## MgAgAlSb2 [P-4m2]
r2SCAN results
E_form: -0.10 eV atom⁻¹

## Ca4Yb [P63/mmc]
r2SCAN+rVV10 results
theoretical density: 2.68 g/cc
E_hull (compound itself excluded from the hull): 28 meV per atom
cohesive energy E_c: 2.20 eV atom⁻¹
electronic density of states at the Fermi level N(E_F): 1.01 per eV per atom

## CaTa2N4 [Pnma]
r2SCAN results
net spin moment: 0.00 μB/atom

## rock-salt GaN [Fm-3m]
r2SCAN results
conduction-band effective mass: 0.25 m0
experiment: GaN (wurtzite, P63mc): electron mass = 0.2 m_e

## YSn3As4 [R-3m]
r2SCAN results
theoretical energy band gap: 0.00 eV

## BaCuSn2 [Cmcm]
r2SCAN+rVV10 results
E_form: -0.53 eV atom⁻¹

## BiCuSn4Te6 [P63]
r2SCAN results
theoretical density: 6.06 g/cc
E_hull (compound itself excluded from the hull): 72 meV per atom
cohesive energy E_c: 2.91 eV atom⁻¹

## AgInTeS [I212121]
r2SCAN+rVV10 results
conduction-band effective mass: 0.11 m0